WC predicts that vacancy-ordered double perovskite rubidium hexachlorostannate(IV) (uniaxial [110] strain of +3%) (remark: doubtful) has a hole mass (harmonic mean over directions) of 1.488 m_e.
PET-OMAD-S (machine-learned potential) predicts that hafnium tungsten carbide (HfWC2) (Fd-3m) has a volume of 11 Å³ per atom.
SevenNet-0 (machine-learned potential) gives magnesium zirconium oxide (Mg3Zr2O7) (Cmc2_1) a volume of 12 Å³ per atom.
GGA-PBE gives Sr2GaVO6 (P4/mmm) a density of states within about 0.2 eV of the Fermi level of 0.096 states/eV per atom.
GGA-PBE predicts that KYAg8 (C2/m) (-1.5% biaxial strain in the (001) plane) has a longest distance from Y to its first shell of neighbours of 3.969 Å and a strain normal to the (001) plane of 3.321 %.
GGA-PBEsol gives sodium indate (R-3m) ((0001)-plane biaxial strain: +2.4%) an electron effective mass of 0.26 electron masses.
As measured, Sn3N4 (Fd-3m) has a density of 7.42 g/cm³ (γ, spinel) and a = 9.037 Å (powder, neutron diffraction). GGA-PBEsol gives γ-tritin tetranitride a density of 7.400 g/cm³, a mean distance to the nearest neighbour of 2.123 Å, a lattice constant a of 9.045 Å and a mean distance from the Sn site to its first shell of neighbours of 2.162 Å.
DFT-LDA predicts that I4 S1 Se1 (Cmmm) (at 2 gigapascals) has a calculated smallest direct gap of 0.662 eV.
GGA-PBEsol predicts that ordered Ge1.5Si1.5N4 (R3) (remark: without LO-TO splitting) has a highest zone-center phonon of 902 cm⁻¹.
GGA-PBE gives RuNiSi2 (P4/mmm) (at 3 GPa) a density of states within about 0.2 eV of the Fermi level of 0.356 states/eV per atom and a mean Fermi velocity of 4.669 10⁵ m/s.
DFT-LDA predicts that Re1 Se1 Te1 (P3m1) has a density of states within about 0.4 eV of the Fermi level of 0.795 states/eV per atom and a largest spin moment on one atom of 0.000 μB.
PBE+D3(BJ) predicts that Al2 As1 B4 N5 (P3m1) (at 1.5 gigapascals) has a change in volume of -3.447 %.
r2SCAN+D3(BJ) predicts that ordered W0.5Mo0.5Te2 (P2_1/m) has a shortest distance from Mo to its first shell of neighbours of 2.696 Å and a longest distance from Mo to its first shell of neighbours of 2.871 Å.
In experiments on unstrained Al0.75Ga0.25As (alloy, F-43m), the band gap is 2.0 eV (300 K, indirect, Schottky barrier photoresponse). revPBE+D3(BJ) predicts that ordered Al0.75Ga0.25As (P-43m) ((111)-plane biaxial strain: -2.25%) has a calculated band gap of 1.2 eV.
TPSS gives yttrium scandium nitride (Y3Sc4N7) (R3m) a calculated band gap of 0.0 eV.
PET-OMAD-S (machine-learned potential) predicts that ordered HgS0.5Se0.5 (Cm) ((001)-plane biaxial strain: -1.2%) has a volume of 27 Å³ per atom.
GGA-PBE gives MgZn3O4 (R-3m) a formation energy of -1.6 eV per atom.
r²SCAN predicts that a sheet of VReS4 (+1.5% uniaxial strain along a shortest lattice vector) has a calculated smallest direct gap of 1.352 eV.
GGA-PBEsol gives SiCO4 (Cc) (remark: doubtful) a hole mass (harmonic mean over directions) of 3.687 m_e.
optB86b-vdW gives HfTi3N4 (R-3m) a calculated band gap of 0.0 eV.
SevenNet-l3i5 (machine-learned potential) predicts that the Rh-Pt compound RhPt (R-3m) (under biaxial strain of -4.5% in the (10-10) plane, other dimensions fixed) has an energy relative to the unstrained cell of 135.2 meV/atom and a mean in-plane stress, positive in tension of -36.95 GPa.
GGA-PBE gives B1 Mn6 N1 Zn2 (P4/mmm) a magnetic moment of 1.4 μB per atom.
Experiment gives Sb (R-3m) a volume of 30.14 Å³/atom (diffraction). revPBE gives A7 elemental antimony a volume of 33 Å³ per atom.
rVV10 gives As1 Ba1 Ni2 P1 (P4mm) (AFM, alternating (001) planes) (remark: doubtful: it includes the strain energy of another functional's geometry) an energy relative to the ferromagnetic start of 1.81 meV per Ni atom.
GGA-PBE gives Li16Hf6Fe7 (Fm-3m) a lattice constant a of 12.10 Å.
PBE+D3(BJ) gives H2 K1 Li1 S2 (P-4m2) (at 4 gigapascals) (remark: doubtful) a hole mass (harmonic mean over directions) of 2.582 m_e.
WC gives K2BaGeO4 (I-4) (at 3 GPa) an electron effective mass of 0.42 electron masses.
PW91 predicts that silver lithium tantalum oxide (AgLiTa2O6) (Cmmm) (remark: doubtful: it includes the strain energy of another functional's geometry) has a formation energy of -2.3 eV per atom.
GGA-PBE gives yttrium scandium indium nitride (YSc2In2N5) (R-3m) ((11-20)-plane biaxial strain: -1%) a calculated band gap of 1.3 eV.
Measurements on Bi2Se3 (R-3m) find a highest zone-centre phonon of 172 cm⁻¹ (rhombohedral alpha, single crystal, Raman spectroscopy). PBE+D3(BJ) predicts that rhombohedral Bi2Se3 (R-3m) (remark: without LO-TO splitting) has a highest zone-center phonon of 179 cm⁻¹.
GGA-PBEsol gives zinc gallium aluminum oxide (Zn2GaAl3O8) (Cm) ((100)-plane biaxial strain: +2.4%) a volume of 10 Å³ per atom.
AM05 predicts that titanium orthosilicate (Cmmm) has a calculated smallest direct gap of 1.011 eV.